| compound | space group | case | experiment | method | remark | result |
|---|---|---|---|---|---|---|
| AgNTi₂Zr | P4/mmm, No. 123 | +2% strain applied along the [110] axis | - | DFT (r2SCAN) | - | volume per atom 15.5 Å3/atom |
| Br₆CsMgSb | P312, No. 149 | at 3 GPa | - | r2SCAN+D3(BJ) | - | min. optical phonon freq. at Γ (imag. as negative) -35.28 1/cm; mean high-frequency relative permittivity 3.816; orientationally averaged refractive index in the long-wavelength limit 1.953; refractive index difference n_e − n_o -0.097 |
| CoCuAl | P4/nmm | - | - | optB88-vdW | - | net spin moment 0.41 μB per atom |
| CoNSc₃ | Pm3̄m, No. 221 | - | - | PET-OMat-S (machine-learned potential) | - | formation energy -0.74 eV per atom |
| lutetium orthotantalate | P2/c, No. 13 | uniaxially strained by +2.4% along [010], zero transverse strain | - | PET-MAD-S 1.6 (machine-learned potential) | without LO-TO splitting | highest phonon wavenumber at q = 0 (without LO–TO splitting) 785 1/cm |
| molybdenum | - | (111) plane strained biaxially by +0.8% | - | PET-OMAD-S (machine-learned potential) | - | strain energy per atom 2.005 meV atom⁻¹; direction-averaged in-plane stress σ_ip (positive for tension) 2.621 GPa |
| CuIn | P63/mmc | - | - | hybrid DFT (HSE06) | - | N(E) within ~0.2 eV of E_F 0.384 states/eV per atom; Fermi velocity averaged over the Fermi surface 11.98 10⁵ m/s |
| BeCdTe₄Zn₂ | R3m, No. 160 | - | - | DFT (PBEsol) | - | Debye characteristic temperature from elastic data 217.4 K |
| CsTlIn2I4 | P2/m | -1% uniaxial strain along [010] | - | DFT (r2SCAN) | - | lattice parameter a 8.855 Å; length of lattice vector b 5.038 Å; c-axis length 8.870 Å; crystallographic density D_x 4.767 g/cm^3; mean NN distance 3.537 Å; shortest In–X distance (X in the first shell) 3.466 Å |
| Ag₃SbTe₃ | R3c, No. 161 | - | - | DFT (PBEsol) | - | bulk modulus 41 GPa |
| Li2ZrF6 | P-31m | - | - | r2SCAN+D3(BJ) | - | static dielectric constant κ 8.9 |
| SiGe3N4 | Pm | - | - | DFT (r2SCAN) | - | crystallographic density D_x 4.491 g/cm^3; mean NN distance 1.799 Å; lattice parameter a 4.874 Å; length of lattice vector b 3.013 Å; c-axis length 7.605 Å; β angle of the conventional unit cell 90.40 ° |
| Ag₂Ga₂STe₃ | C2, No. 5 | - | - | HISS+SOC | without LO-TO splitting | highest phonon wavenumber at q = 0 (without LO–TO splitting) 335 1/cm |
| AlBa | Pm3̄m, No. 221 | - | AlBa (phase not stated): density 3.924 g/cm³ (X-ray density) | DFT (r2SCAN) | - | crystallographic density D_x 3.782 g/cm^3; mean NN distance 3.605 Å; lattice parameter a 4.163 Å; Al-site bond length averaged over the 8 nearest neighbours 3.605 Å |
| AlAsB₃P₃ | Pmm2, No. 25 | - | - | DFT (LDA) | - | formation energy -0.25 eV per atom |
| CdHg₆Te₇ | R3m, No. 160 | - | - | hybrid DFT (HSE06) | - | volume per atom 35.3 Å3/atom |
| CuIr₂Rh₂ | Cm, No. 8 | at 20 GPa | - | DFT (PBEsol) | without LO-TO splitting | highest phonon wavenumber at q = 0 (without LO–TO splitting) 263 1/cm |
| FrHPd | Cmcm, No. 63 | - | - | DFT (PBEsol) | without LO-TO splitting | highest phonon wavenumber at q = 0 (without LO–TO splitting) 1515 1/cm |
| TiNbWAl | P4mm | - | - | DFT (PBEsol) | - | N(E) within ~0.2 eV of E_F 0.562 states/eV per atom; Fermi velocity averaged over the Fermi surface 2.760 10⁵ m/s; Voigt–Reuss–Hill shear modulus 76.00 GPa; Young's modulus (Voigt–Reuss–Hill average) 198.5 GPa; elastic constant C11 273.6 GPa; elastic constant C12 136.2 GPa |
| ScTiP2 | I41/amd | on the lattice of ScHfP2 | - | hybrid DFT (HSE06) | - | theoretical band gap E_g 0.00 eV |
| pentacopper silicide | P6̄2m, No. 189 | - | - | hybrid DFT (HSE06) | without LO-TO splitting | highest phonon wavenumber at q = 0 (without LO–TO splitting) 277 1/cm |
| Ag₂GeSeTe₂ | Cmc2₁, No. 36 | keeping the Ag₂GeTe₂S lattice | - | DFT (r2SCAN) | without LO-TO splitting | highest phonon wavenumber at q = 0 (without LO–TO splitting) 253 1/cm |
| Ge₂O₆Sn | P3̄1m, No. 162 | - | - | r2SCAN+D3(BJ) | - | static dielectric constant κ 12.0 |
| YMnSi | P4/nmm | - | - | hybrid DFT (HSE06) | doubtful | formation energy -0.62 eV per atom |
| cupric selenide | Pmmn, No. 59 | - | CuSe (hexagonal CuSe, P63/mmc): highest zone-centre phonon 262 cm⁻¹ (powder, micro-Raman spectroscopy) | r2SCAN+D3(BJ) | without LO-TO splitting | highest phonon wavenumber at q = 0 (without LO–TO splitting) 248 1/cm |
| L12-ordered Au₃Cu | - | (110) plane strained biaxially by +2% | - | SCAN | doubtful: the k-mesh, or the interpolation on it, may be too coarse | N(E) within ~0.2 eV of E_F 0.321 states/eV per atom; Fermi velocity averaged over the Fermi surface 8.679 10⁵ m/s |
| CCaLa₂Sn | P4/mmm, No. 123 | - | - | DFT (LDA) | - | N(E) within ~0.4 eV of E_F 0.365 states/eV per atom |
| AsBr₂Cl₄K₂Na | I4/mmm, No. 139 | - | - | MS-B86bl | - | volume per atom 31.7 Å3/atom |
| La₂O₉SiTi₂ | C2/m, No. 12 | - | - | BEEF-vdW | - | formation energy -3.31 eV per atom |
| Au₄LaSc₂Si₄Y | C2/m, No. 12 | - | - | PET-OMAD-S (machine-learned potential) | - | Voigt–Reuss–Hill shear modulus 46.90 GPa; Young's modulus (Voigt–Reuss–Hill average) 122.2 GPa; Voigt-Reuss-Hill Poisson ratio ν_VRH 0.302; longitudinal acoustic velocity (polycrystalline average) 4.352 km s⁻¹; transverse elastic wave velocity in the polycrystal 2.316 km s⁻¹; Debye characteristic temperature from elastic data 287.3 K |
| BaGa₃Zn | I4mm, No. 107 | - | - | DFT (PBEsol) | - | bulk modulus 54 GPa |
| Au₂Ba₄OS₇Sr | Cm, No. 8 | (100)-plane biaxial strain: +3%, cell clamped out of plane | - | DFT (PBEsol) | - | strain energy per atom 10.89 meV atom⁻¹; direction-averaged in-plane stress σ_ip (positive for tension) 2.083 GPa |